| Formula | Space group | System | Theory | Remark | Result | expt. |
|---|---|---|---|---|---|---|
| Zn2Y | Fd-3m | - | HSE | - | N(E) within ~0.2 eV of E$_{F}$ 0.428 states/eV per atom | - |
| Mg3TiRh4 | R-3m | - | HSE | doubtful: it includes the strain energy of another functional's geometry | heat of formation -0.84 eV per atom | - |
| ZrRh2Cu | P4/mmm | - | vdW-DF3-opt1 | - | calculated band gap E$_{g}$ 0.00 eV | - |
| YTiSe | P4/nmm | - | MACE-MPA-0 (machine-learned potential) | - | bulk modulus 71 GPa | - |
| γ''-NbNi$_{3}$ | I4/mmm | +2% axial strain along [001] at fixed cross-section | PET-OMat-S (machine-learned potential) | - | E(ε) − E(0) 4.307 meV atom⁻¹; σ (uniaxial, tension positive) 5.503 GPa | - |
| Rb2LiIrI6 | P-3m1 | - | r²SCAN | - | effective mass of electrons 0.81 m_0 | - |
| PbSi4C | Imm2 | -3.6% uniaxial strain along [010], other dimensions held | r2SCAN+SOC | - | N(E) within ~0.2 eV of E$_{F}$ 0.247 states/eV per atom; σ (uniaxial, tension positive) -6.727 GPa | - |
| diyttrium trisulfide (Y$_{2}$S$_{3}$) | C2/c | - | LDA | - | atomic volume 24.0 Å³ per atom | Y2S3 (P21/m): volume = 23.57 Å³/atom (293 K, diffraction) |
| LiGaC | F$\bar{4}$3m | - | TM | - | atomic volume 10.0 Å³ per atom | - |
| SrPb$_{2}$F$_{6}$ | Immm | - | AM05 | doubtful | orientationally averaged effective hole mass (harmonic average) 3.242 m_0 | - |
| ordered TaAs$_{1.25}$P$_{0.75}$ | P1 | - | PET-OMAD-S (machine-learned potential) | - | G$_{VRH}$ 93.16 GPa; modulus of elasticity (Hill average) 230.3 GPa; Γ-point frequency of the computational cell's topmost phonon branch 352.2 1/cm; enthalpy of mixing ΔH$_{mix}$ from the C2/m end members TaAs$_{2}$ and TaP$_{2}$ 15.12 meV atom⁻¹; Voigt-Reuss-Hill Poisson ratio ν$_{VRH}$ 0.236; polycrystalline longitudinal sound velocity 5.253 km s⁻¹ | - |
| NaY2AgSe4 | P2/m | - | PET-OMAD-S+D3(BJ) (machine-learned potential) | - | atomic volume 22.8 Å³ per atom | - |
| Al2PAs | P3m1 | +1.2% biaxial strain in the (0001) plane | r²SCAN | - | atomic volume 22.1 Å³ per atom | - |
| HfRhNiCu | Pmmm | (001) plane strained biaxially by +0.8% | GGA-PBEsol | - | lowest zone-centre optic mode frequency (negative when imaginary) 134.5 1/cm | - |
| B-type yttrium sesquioxide | - | sheared by +2.25% between the [100] and [010] axes | r²SCAN | - | E(ε) − E(0) 2.164 meV atom⁻¹; shear component of the stress tensor 2.240 GPa | - |
| Ga7As6Bi | I-4m2 | - | PET-MAD-S 1.6+D3(BJ) (machine-learned potential) | - | heat of formation -0.36 eV per atom | - |